Computed values

HSE06 gives ThCr2Si2-type SrCo<sub>2</sub>Si<sub>2</sub> (I4/mmm) (-1% biaxial strain in the (001) plane) a density of states within about 0.2 eV of the Fermi energy of 0.197 states/eV per atom, a strain energy per atom of 2.391 meV atom⁻¹ and a mean biaxial stress (tension positive) of -2.268 GPa.

GGA-PBEsol predicts that ordered Hf<sub>0.25</sub>Ti<sub>0.75</sub> (P4/mmm) has a density of states within about 0.2 eV of the Fermi energy of 1.627 states/eV per atom, a mean Fermi speed of 3.418 10⁵ m/s, an intraband plasma frequency ω<sub>p</sub> (isotropic average) of 5.766 eV, a mean ρ<sub>0</sub> × λ over crystal directions of 5.733 10⁻¹⁶ Ω m², an in-plane Drude plasma frequency of 5.783 eV and a Drude plasma energy ħω_p along the c axis of 5.762 eV.

HSE06 gives Pb<sub>4</sub>MgS<sub>5</sub> (R-3m) (on the lattice of Pb4CdS5) (remark: without LO-TO splitting) a maximum zone-center phonon frequency (no LO-TO splitting) of 280 1/cm.

GGA-PBEsol predicts that Sn₃Zn₂SeSTe₃ (Cm) (on the lattice of Pb3Zn2SeSTe3) (remark: doubtful) has a low-frequency dielectric constant of 22.4.

vdW-DF2 predicts that AuF<sub>2</sub> (Cmce) (+1% uniaxial strain along [001]) (remark: doubtful: the differences between the cells may be largely numerical noise or rounding) has a lowest zone-centre optic mode frequency (negative when imaginary) of 67.78 1/cm.

optB86b-vdW predicts that IrRhPt<sub>10</sub> (I4/mmm) (+3% biaxial strain in the (001) plane) has a density of states within about 0.4 eV of the Fermi energy of 1.521 states/eV per atom.

vdW-DF2 predicts that chalcopyrite BeSnAs2 (I-42d) has a calculated min. direct gap of 0.436 eV.

GGA-PBEsol gives Ca<sub>3</sub>AlGa<sub>2</sub>Si<sub>2</sub>NbO<sub>14</sub> (C2) a mean clamped-ion dielectric constant of 3.566 and a directionally averaged long-wavelength refractive index of 1.889.

PET-OMAD-S (machine-learned potential) predicts that MgBeSn<sub>2</sub>P<sub>4</sub> (I-4) has a stiffness matrix element C44 of 42.02 GPa, a Poisson's ratio from the Hill-averaged bulk and shear moduli of 0.291, a longitudinal acoustic velocity (polycrystalline average) of 5.397 km/s, an aggregate shear-wave velocity V<sub>S</sub> of 2.930 km/s and a Debye temperature Θ<sub>D</sub> from the average sound velocity of 347.3 K.

vdW-DF3-opt2 gives c-BP a formation enthalpy of -0.45 eV atom⁻¹. Experimentally, it has a formation enthalpy of -115 kJ/mol (give or take 0.024, from β-rhombohedral boron and white phosphorus, at 298 K, by fluorine combustion calorimetry).

PET-MAD-S 1.6 (machine-learned potential) predicts that Ca<sub>2</sub>GeS<sub>3</sub> (P-3m1) has a Voigt–Reuss–Hill shear modulus of 40.57 GPa, a VRH Young's modulus of 99.56 GPa, a stiffness matrix element C11 of 109.7 GPa, a stiffness matrix element C12 of 29.43 GPa, a stiffness matrix element C13 of 40.27 GPa and a stiffness matrix element C33 of 108.2 GPa.

GGA-PBEsol gives Sc<sub>4</sub>Au<sub>3</sub>In (R-3m) a formation enthalpy of -0.75 eV atom⁻¹.

r²SCAN predicts that BeMg2O3 (Imm2) has a lowest zone-centre optic mode frequency (negative when imaginary) of 215.5 1/cm, a mean clamped-ion dielectric constant of 2.907 and a directionally averaged long-wavelength refractive index of 1.705.

r²SCAN predicts that InAlS2 (C2/c) (remark: doubtful) has a hole effective mass m<sub>h</sub>* harmonically averaged over directions of 0.644 mₑ.

r²SCAN predicts that LiInS (Cmcm) has a mean atomic volume of 22.6 Å³/atom.

TM gives Bi<sub>2</sub>Se<sub>2</sub>Te (R3m) (remark: doubtful: it includes the strain energy of another functional's geometry) an E − E(R-3m) of -40.95 meV atom⁻¹.

r²SCAN predicts that ordered YGa<sub>0.5</sub>Al<sub>0.5</sub>N<sub>2</sub> (P3m1) has a calculated min. direct gap of 2.178 eV.

GGA-PBEsol gives CaMgFe4O6 (C2/m) a formation enthalpy of -1.51 eV atom⁻¹.

GGA-PBEsol gives ZrNbSb (I4/mmm) (+2% biaxial strain in the (100) plane) a mean atomic volume of 20.8 Å³/atom.

GGA-PBEsol gives MgHf<sub>3</sub>N<sub>4</sub> (Pm-3m) a Poisson's ratio from the Hill-averaged bulk and shear moduli of 0.205, a longitudinal acoustic velocity (polycrystalline average) of 6.687 km/s, an aggregate shear-wave velocity V<sub>S</sub> of 4.075 km/s and a Debye temperature Θ<sub>D</sub> from the average sound velocity of 600.1 K.

r2SCAN+D3(BJ) gives SO<sub>3</sub> (P2<sub>1</sub>/c) (+1.5% biaxial strain in the (001) plane) a lattice parameter a of 6.189 Å, a b-axis length of 4.107 Å, a c of 8.932 Å, a calculated density of 2.506 g/cm^3, a mean distance to the closest neighbouring atom of 1.463 Å and a shortest O–neighbor distance in the first coordination shell of 1.408 Å. When SO3 (P21/c) is measured, a = 6.2, b = 4.06, c = 9.31 Å (X-ray diffraction, on the paper's own axes). When unstrained SO3 (asbestos-like form, P21/c) is measured, the density is 2.42 g/cm³.

GGA-PBEsol gives BaAl2S4 (I422) a Voigt–Reuss–Hill shear modulus of 21.20 GPa, a VRH Young's modulus of 53.30 GPa, a stiffness matrix element C11 of 59.13 GPa, a stiffness matrix element C12 of 18.86 GPa and a stiffness matrix element C13 of 19.12 GPa.

WC predicts that ordered Cd<sub>0.5</sub>Zn<sub>0.5</sub>S<sub>0.75</sub>Se<sub>0.25</sub> (Pm) has a hole effective mass m<sub>h</sub>* harmonically averaged over directions of 0.313 mₑ.

rMS-RPBEl predicts that InNbO<sub>4</sub> (Pnc2) (+1.2% biaxial strain in the (001) plane) has a mean atomic volume of 12.7 Å³/atom. Experiment gives unstrained InNbO4 (P2/c) a volume of 11.96 Å³/atom (diffraction).